DFT results

r²SCAN gives technetium mononitride [Im-3, #204] an average volume per atom of 11.1 Å³ per atom.
r²SCAN+rVV10 gives indium monoselenide [I4/m, #87] an average volume per atom of 31.3 Å³ per atom.
As measured, MgS (Fm-3m) has a volume of 17.61 Å³/atom (diffraction). r²SCAN predicts that zinc-blende magnesium sulfide has an average volume per atom of 22.7 Å³ per atom.
GGA-PBEsol predicts that Be3Rh4Co3 [P4/mmm, #123] has an average volume per atom of 10.8 Å³ per atom.
r²SCAN predicts that ZnHfRuO6 [P321] has an average volume per atom of 11.3 Å³ per atom.
r²SCAN+U gives VOF [Fdd2] an average volume per atom of 10.1 Å³ per atom.
r²SCAN+rVV10 predicts that VSbP [Pmm2, #25] has an average volume per atom of 18.7 Å³ per atom.
When TlSb (Pm-3m) is measured, the volume is 28.76 Å³/atom (diffraction). r²SCAN+rVV10 predicts that TlSb [F-43m] has an average volume per atom of 36.9 Å³ per atom.